When monoclinic MnFe₂Co₂ [C2/m] is calculated with GGA-PBEsol (remark: doubtful), the volume per atom is 10 Å³/atom. In the lab, LiO3 (Imm2) shows a volume of 9.78 Å³/atom (diffraction). We ran PET-OMat-S (machine-learned potential) on orthorhombic LiO₃ [Imm2] (remark: doubtful: it relaxed to a cell whose proportions differ from the given one's by over 8%) and found that its volume per atom is 10 Å³/atom. We ran GGA-PBEsol on rhombohedral BeHgS₂ [R3m] and found that its volume per atom is 19 Å³/atom. We ran PET-OMAD-S (machine-learned potential) on orthorhombic HfScGe₂Sb₂ [Imma] and found that its volume per atom is 20 Å³/atom. We ran GFN1-xTB (tight binding) on Ga3AlP2NAs [Pm] and found that its volume per atom is 20 Å³/atom. We ran EAM (force field) on trigonal FeCo₂ [P3̄m1] and found that its volume per atom is 11 Å³/atom. We ran GGA-PBEsol on orthorhombic La₆Ag₃Au [Amm2] and found that its volume per atom is 27 Å³/atom. We ran rev-vdW-DF2 on monoclinic Ga₆Te₂Se₃S [Cm] and found that its volume per atom is 26 Å³/atom. In the lab, SrTeV2O8 (P-1) shows a volume of 14.86 Å³/atom (293 K, diffraction). When SrTeV2O8 [C2/m] is calculated with r2SCAN+rVV10, the volume per atom is 15 Å³/atom. When Rb6Tl3AsP2 [C2] is calculated with r²SCAN, the volume per atom is 39 Å³/atom. We ran rev-vdW-DF2 on Hf2TeSH2Br2 [Pm] and found that its volume per atom is 19 Å³/atom. We ran MACE-MPA-0 (machine-learned potential) on tetragonal Ag₁₂SiGeS₂O₁₆ [I4̄m2] and found that its volume per atom is 15 Å³/atom. When tetragonal Sc₅AuCu₄ [P4/mmm] is calculated with r2SCAN+D3(BJ), the volume per atom is 17 Å³/atom. We ran PET-MAD-S 1.6 (machine-learned potential) on orthorhombic Hf₂TiIr₂PdZnIn₂ [Amm2] and found that its volume per atom is 17 Å³/atom. When tetragonal Ba₄InO [I4₁/a] is calculated with r²SCAN, the volume per atom is 44 Å³/atom. We ran MACE-MPA-0 (machine-learned potential) on triclinic MgZn₂CoF₈ [P1̄] and found that its volume per atom is 12 Å³/atom. We ran r²SCAN on monoclinic NaAuI₃ [C2/m] and found that its volume per atom is 37 Å³/atom. We ran r²SCAN on monoclinic Ca₂IrGaO₆ [C2/m] and found that its volume per atom is 11 Å³/atom. When AgSbS2 (C2/c) is measured, the volume is 23.17 Å³/atom (diffraction). When orthorhombic AgSbS₂ [Pnma] is calculated with PET-MAD-S 1.6 (machine-learned potential), the volume per atom is 24 Å³/atom. In experiments on VO2 (P42/mnm), the volume is 9.77 Å³/atom (diffraction). We ran MACE-MPA-0 (machine-learned potential) on rutile VO₂ [P4₂/mnm] and found that its volume per atom is 10 Å³/atom. When rhombohedral CsOsF₆ [R3̄m] is calculated with r²SCAN, the volume per atom is 18 Å³/atom. We ran r²SCAN on orthorhombic Y₃GeC [Cmcm] and found that its volume per atom is 22 Å³/atom. We ran PET-OMat-S (machine-learned potential) on orthorhombic ZrIrP [Pnma] and found that its volume per atom is 16 Å³/atom. When tetragonal PtRh₄ [I4/m] is calculated with GGA-PBEsol, the volume per atom is 14 Å³/atom.